Calculated properties

r2SCAN run on Li2NbN2 [P63/mmc] finished: V/N = 9.3 Å³/atom
r2SCAN run on cadmium orthosilicate [Fddd, orthorhombic] finished: optical permittivity ε_opt = 3.68, lowest optical phonon frequency at Γ = 72 cm⁻¹, wavenumber of the highest vibrational mode at the Brillouin zone center with TO–LO splitting = 971 cm⁻¹
PBEsol, quasi-harmonic to first order run on ZrIrBi [F-43m, cubic] finished: mean linear thermal expansivity at 300 K calculated with the PBEsol functional = 7.2 10⁻⁶/K, average linear thermal expansion coefficient from 300 to 1000 K calculated with PBEsol = 7.4 10⁻⁶/K, average Grüneisen parameter at 300 K (PBEsol) = 1.74
r2SCAN run on zinc fluoride [Pnma, orthorhombic], spin polarization neglected finished: crystal density = 4.74 g/cm3, cohesive energy Ec = 3.62 eV per atom; vs measured: ZnF2 (P42/mnm): cohesive energy = 244.8 kcal/mol, or 3.539 eV per atom (experimental atomization energy per formula unit); ZnF2 (tetragonal, P42/mnm): density = 4.84 g/cm³
r2SCAN run on potassium nitride [R-3c, rhombohedral], spin polarization neglected finished: V/N = 48.3 Å³/atom; vs measured: K3N (P63/mcm): volume = 49.98 Å³/atom (diffraction)
r2SCAN+rVV10 run on Ni6HgIn5 [Pmmm, orthorhombic] finished: crystal density = 9.26 g/cm3, energy relative to competing phases = 34 meV atom⁻¹, cohesive energy Ec = 3.77 eV per atom, density of states at the Fermi energy = 0.45 per eV per atom
r2SCAN run on Re2Al3Si [P4mm, tetragonal] finished: maximum atomic magnetic moment μ_max = 0.31 Bohr magnetons, μ0M = 0.09 T, absolute spin polarisation at the Fermi level = 62 %, energy change from FM to the most stable non-FM ordering = 8.3 meV per magnetic atom
r2SCAN+D4 run on (N2O4)(Br2) [P-1] finished: net spin moment = 0.00 μB per atom
r2SCAN run on cesium iodate [R3m, rhombohedral] finished: crystal density = 4.96 g/cm3, energy relative to competing phases = -84 meV atom⁻¹, cohesive energy Ec = 3.11 eV per atom; vs measured: CsIO3 (cubic, Pm-3m): density = 4.85 g/cm³
r2SCAN run on Sr2CrSbO6 [R-3, rhombohedral] finished: crystal density = 6.04 g/cm3, cohesive energy Ec = 5.23 eV per atom
phonons alone in PBEsol, at 300 K run on InTiS2 [R-3m] finished: electron mean free path at 300 K = 3.7 nm
r2SCAN, of the electrons alone, at long wavelengths run on KNaTa2O6 [R3m, rhombohedral] finished: RI = 2.174, birefringence Δn = 0.010
r2SCAN run on K2ZrV2O8 [P-3, trigonal] finished: theoretical bandgap energy = 3.86 eV
r2SCAN run on K3VO4 [P213] finished: formation energy = -2.37 eV per atom
r2SCAN+rVV10 run on NaHgAs [Cmcm, orthorhombic] finished: formation energy = -0.30 eV per atom
r2SCAN run on double perovskite Ba2HoSbO6 finished: shear elastic modulus = 90 GPa, Young's modulus = 225 GPa